{"compound": "α-chromium phosphate", "method": "r2SCAN+U", "average volume per atom [Å3/atom]": 11.9, "measured": "volume = 11.74 Å³/atom (diffraction)"}
{"compound": "Rb2LiAlF6", "space_group": "P-3m1, #164", "method": "DFT-r2SCAN", "average volume per atom [Å3/atom]": 14.6}
{"compound": "orthorhombic antiperovskite Ca3PN", "method": "DFT-r2SCAN", "average volume per atom [Å3/atom]": 20.9, "measured": "Ca3PN (Pm-3m): volume = 21.16 Å³/atom (diffraction)"}
{"compound": "Ti6AlGe", "space_group": "Amm2, #38", "method": "DFT-r2SCAN", "average volume per atom [Å3/atom]": 16.7}
{"compound": "Sr3Cr10O16", "space_group": "Cmm2, #35", "method": "r2SCAN+U", "average volume per atom [Å3/atom]": 12.3}
{"compound": "LiZrIrSn", "space_group": "F-43m, #216", "method": "DFT-r2SCAN", "average volume per atom [Å3/atom]": 16.8}
{"compound": "CsRb3Br6", "space_group": "I4mm, #107", "method": "r2SCAN+rVV10", "average volume per atom [Å3/atom]": 41.8}
{"compound": "Ta2Nb4Si3", "space_group": "I4/mcm, #140", "method": "DFT-PBE", "average volume per atom [Å3/atom]": 16.4}
{"compound": "BiCdS2Br", "space_group": "C2/m, #12", "method": "DFT-PBE", "average volume per atom [Å3/atom]": 26.1, "measured": "volume = 24.94 Å³/atom (293 K, diffraction)"}
{"compound": "NbPdP8", "space_group": "C2, #5", "method": "DFT-r2SCAN", "average volume per atom [Å3/atom]": 17.6}
{"compound": "CsFeO2", "space_group": "Pnma, #62", "method": "r2SCAN+U+rVV10", "average volume per atom [Å3/atom]": 18.6}
{"compound": "Sr2FeCrO6", "space_group": "I4mm, #107", "method": "r2SCAN+U", "average volume per atom [Å3/atom]": 11.6}